DFT results

Sc3As2Se (space group Immm) | HSE06 | volume per atom 20.3 Å^3/atom
V4SiTe8 (space group F-43m) | HSE06 | calculated band gap 0.00 eV
SnPbSi2O8 (space group C2/m) | PBEsol | bulk modulus B 222 GPa
BaB2SnO6 (space group R-3), -1.5% (0001) biaxial strain | r2SCAN | static relative permittivity 9.8; vs experiment: unstrained BaB2SnO6 (dolomite type, R-3): static permittivity = 8.5 (ceramic, at 1 MHz)
BClBrI (space group P21/m) | LDA | volume per atom 28.7 Å^3/atom
Al3GaC2O2 (space group Fmm2) | HSE06 | volume per atom 11.4 Å^3/atom
Rb2K2Sr3CaSb4 (space group Fmm2) | LDA | electron effective mass 0.20 m_0
Ruddlesden-Popper Ba2ZrO4 (space group I4/mmm), -1% uniaxial strain along [100] | r2SCAN | calculated band gap 3.64 eV
In2Al4Sb3As3 (space group P3m1) | HSE06 | calculated band gap 0.36 eV
BiSb3Se6 (space group Pm) | r²SCAN+D3(BJ) | bulk modulus B 30 GPa
NaIn2GaI4 (space group P2/m) | r2SCAN | electron effective mass 0.29 m_0
alpha-GaN, sheared by +3% between the [0001] and [1-100] axes | r2SCAN | mean nearest-neighbour distance 1.945 Å | shortest Ga nearest-neighbour distance 1.944 Å | longest Ga bond length in the first coordination shell 1.956 Å
La2W4SiGe3C2 (space group I4mm) | MACE-MPA-0 (machine-learned potential) | volume per atom 16.9 Å^3/atom
ZrTiHfS6 (space group Cm) | BEEF-vdW | volume per atom 23.4 Å^3/atom
YLaIrZn (space group F-43m) | LAK | DOS within ~0.2 eV of E_F 0.514 states/eV per atom | mean Fermi velocity ⟨v_F⟩ 5.981 10⁵ m/s
Mg2V2IBr7 (space group Cm) | r²SCAN+D3(BJ) (remark: not the ground state) | volumetric mass density 4.273 g/cm3 | mean nearest-neighbour distance 2.661 Å | cell parameter a 12.72 Å | unit-cell edge length b 7.696 Å | lattice constant c 9.168 Å | angle β between the conventional lattice vectors a and c 133.6 deg
Ca2Hf3O8 (space group C2/m) | TPSSh | calculated band gap 5.24 eV
HgSe (space group Pnma), -0.75% (100) biaxial strain | HSE06+D3(BJ) | volume per atom 26.2 Å^3/atom; vs experiment: unstrained HgSe (F-43m): volume = 27.98 Å³/atom (diffraction)
TaNbC (space group P-1) | LDA | DOS within ~0.4 eV of E_F 0.412 states/eV per atom
Hf2N (space group P-3m1) | RPA@r²SCAN | formation energy from the elements -1.25 eV/atom
P4O2S2TeSe (space group Cm) | rVV10 | frequency of the lowest Γ-point optical mode (negative values denote imaginary frequencies) -410.3 cm^-1
cubic perovskite CsMgCl3 (space group Pm-3m) | PET-OMAD-S (machine-learned potential) | Voigt–Reuss–Hill shear modulus 21.56 GPa | polycrystalline Young's modulus (Hill) 53.56 GPa | elastic constant C11 62.50 GPa | elastic constant C12 20.71 GPa | elastic constant C44 22.00 GPa | Voigt-Reuss-Hill Poisson ratio ν_VRH 0.242
InAs (space group P42/mnm) | PBEsol | bulk modulus B 51 GPa; vs experiment: InAs (F-43m): bulk modulus = 61 GPa
Co2C (space group Pnnm) | HISS | volume per atom 8.5 Å^3/atom; vs experiment: volume = 9.38 Å³/atom (diffraction)
HgF2 (space group Pnma), +3% [100] uniaxial strain | PBEsol | frequency of the lowest Γ-point optical mode (negative values denote imaginary frequencies) 33.70 cm^-1
TaMo4 (space group I4/m), +3.6% biaxial strain in the (001) plane | PBEsol (remark: without LO-TO splitting) | highest optical phonon frequency at Γ 231 cm^-1
KAlSbH (space group R3m), -1% (0001) biaxial strain | M06-2X | calculated smallest direct gap 4.589 eV
Cs2RbCdF6 (space group C2/m) | r2SCAN | volume per atom 21.2 Å^3/atom
ScVN2 (space group R-3m), on the lattice of ScTiN2 | HSE06 | DOS within ~0.2 eV of E_F 0.340 states/eV per atom | mean Fermi velocity ⟨v_F⟩ 4.403 10⁵ m/s
L12 Ni3Ge, -4.5% (111) biaxial strain | rVV10 (remark: without LO-TO splitting) | highest optical phonon frequency at Γ 346 cm^-1
RbLiBr2 (space group Immm), under 3 GPa pressure | HSE06+BSE | index of refraction at 589 nm (excitons included) 1.867
ScSeO (space group Cmce) | PBEsol | volume per atom 15.1 Å^3/atom